Simulation summary

formula  symmetry  case  theory  remark  result  experiment
monoclinic lithium metatantalate  No. 14  -  DFT-PBEsol  without LO-TO splitting  top optical phonon 920 cm-1  -
tetragonal NbSnC₂  No. 115  -  DFT-PBEsol  -  density 6.465 g/cm³; mean distance to the nearest neighbour 2.112 Å; lattice constant a 3.485 Å; lattice constant c 4.983 Å; mean distance from the Nb site to its 4 nearest neighbours 2.081 Å  -
tetragonal TiWRu₂  No. 123  -  MACE-MPA-0 (machine-learned potential)  -  shear modulus (Hill average) 122.4 GPa; Young's modulus (Hill average) 320.4 GPa; elastic constant C11 436.9 GPa; elastic constant C12 145.7 GPa; elastic constant C13 219.4 GPa; elastic constant C33 496.4 GPa  -
Bi3SbSe3Te3  Pm  -  r²SCAN+rVV10  -  lowest optical phonon at the zone centre (negative if imaginary) 35.01 cm⁻¹  -
cuprite red copper oxide  -  -  DFT (LDA)  -  Poisson's ratio (Hill average) 0.486; longitudinal speed of sound in a polycrystal 4.770 km/s; transverse speed of sound in a polycrystal 0.774 km/s; elastic Debye temperature 114.0 K  Poisson's ratio = 0.455 (Cu2O type, Hill average from single-crystal elastic constants, ultrasonic pulse), longitudinal speed of sound = 4.5 km/s (single crystal), Debye temperature = 181 K (from elastic constants)
Si5Ge3  P-43m  -1.2% biaxial strain in the (111) plane  GFN1-xTB (tight binding)  -  volume 22.5 Å³/atom  -
orthorhombic Hf₂TiC₃  No. 71  -  PET-OMAD-S (machine-learned potential)  -  shear modulus (Hill average) 160.1 GPa; Young's modulus (Hill average) 389.9 GPa; Poisson's ratio (Hill average) 0.218; longitudinal speed of sound in a polycrystal 6.473 km/s; transverse speed of sound in a polycrystal 3.887 km/s; elastic Debye temperature 566.8 K  -
alpha-ferric orthophosphate  No. 152  -  B3LYP  not the ground state  net moment 0.83 μB/atom  -
BaZrPb2O7  Imma  -  SevenNet-l3i5 (machine-learned potential)  -  volume 15.1 Å³/atom  -
orthorhombic Hg₂TeS  No. 69  -  DFT-PBEsol  -  volume 25.1 Å³/atom  -
cubic TiNi₂Cu  No. 225  -  DFT (LDA)  doubtful: it includes the strain energy of another functional's geometry  energy of formation -0.31 eV/atom  -
monoclinic InAlO₃  No. 8  biaxially strained by +1% in the (010) plane  DFT-PBEsol  -  calculated smallest direct gap 1.805 eV  -